DFT results

At the DFT (PBE) level, BaIn4Ga3 (space group P4/mmm) shows a volume of 27 Å³ per atom.

According to PET-OMat-S (machine-learned potential), ordered Ga0.75Al0.25N (space group P3m1, trigonal) (biaxially strained by +0.5% in the (10-10) plane) has a volume of 12 Å³ per atom.

According to GFN1-xTB (tight binding), zinc-blende Si0.5Ge0.5 has a volume of 23 Å³ per atom.

According to GFN1-xTB (tight binding), ordered Sc0.25Ga0.75N (space group P-6m2, hexagonal) (at 3 GPa) (remark: doubtful: it relaxed to a cell whose proportions differ from the given one's by over 8%) has a volume of 11 Å³ per atom.

At the WC level, Mg2CuZnO4 (magnesium copper zinc oxide) (space group R3m, rhombohedral) shows a volume of 10 Å³ per atom.

According to DFT (PBE), ordered Sn2.5Ge0.5Pb2 (space group Imm2, orthorhombic) has a volume of 39 Å³ per atom.

At the r2SCAN+rVV10 level, TiN (titanium nitride) shows a volume of 9 Å³ per atom. Measurements on TiN (Fm-3m) find a volume of 9.49 Å³/atom (diffraction).

According to MACE-MPA-0 (machine-learned potential), ScBiAl2O6 (space group R32) has a volume of 10 Å³ per atom.